DFT results

Formula & Symmetry & Method & Result & experiment \\
\hline
RbVBr3 & No. 194 & r²SCAN+U+rVV10 & density 4.22 g/cm³; energy above competing phases -30 meV/atom & - \\
RbBaSb & No. 194 & r²SCAN+rVV10 & density 4.82 g/cm³; energy above competing phases -67 meV/atom; cohesive energy 2.97 eV/atom & - \\
TiNb2 & No. 164 & anisotropic Eliashberg theory in r²SCAN & superconducting temperature by anisotropic Eliashberg theory in r2SCAN 17.5 K & TiNb2 (Im-3m): superconducting temperature = 9.3 K \\
pyrochlore Y2Ge2O7 & - & hybrid DFT (HSE06) & volume 11 Å³/atom & Y2Ge2O7 (P43212): volume = 13.01 Å³/atom (295 K, diffraction) \\
Ag10Te4Br3 & No. 63 & r²SCAN, Reuss's bound at 300 K & Reuss bulk modulus at 300 K by r2SCAN 35.4 GPa & - \\
Sr3GaN3 & No. 176 & r²SCAN+rVV10 & density-of-states mass of the electrons 0.25 mₑ; electron mass in the lightest direction 0.20 mₑ; electron mass in the heaviest direction 0.43 mₑ; electrons' distance to the next band at their edge 1.47 eV; density-of-states mass of the holes 5.33 mₑ; hole mass in the lightest direction 0.65 mₑ & - \\
NaZnSb & P4/nmm & DFT (r2SCAN) & volume 24 Å³/atom & volume = 24.61 Å³/atom (diffraction) \\
NaTaO3 & No. 160 & r²SCAN+rVV10 & lowest optical vibration 51 cm⁻¹; highest vibration at Γ, with the longitudinal shift 886 cm⁻¹; frequency of Na with the other atoms held 125 cm⁻¹ & - \\
KCuO & No. 62 & hybrid DFT (HSE06) & computed band gap 2.6 eV & - \\
K3CuAu2As2 & No. 12 & DFT (r2SCAN) & formation energy -0.5 eV/atom & - \\
ScRuP & Pnma & DFT (r2SCAN) & root-mean-square Fermi velocity 3.00 10⁵ m/s & - \\
InGeTe3 & No. 162 & an independent-particle absorption spectrum (r²SCAN+rVV10, shifted to G0W0's gap) & spread of the onset of absorption between polarisations 0.11 eV; limiting solar efficiency of a film 500 nm thick 20.1 %; absorption coefficient at 1064 nm 0.00 per μm; birefringence at 1064 nm 0.387; refractive index at 1064 nm 3.61; computed height of the onset of absorption above the band gap 0.49 eV & - \\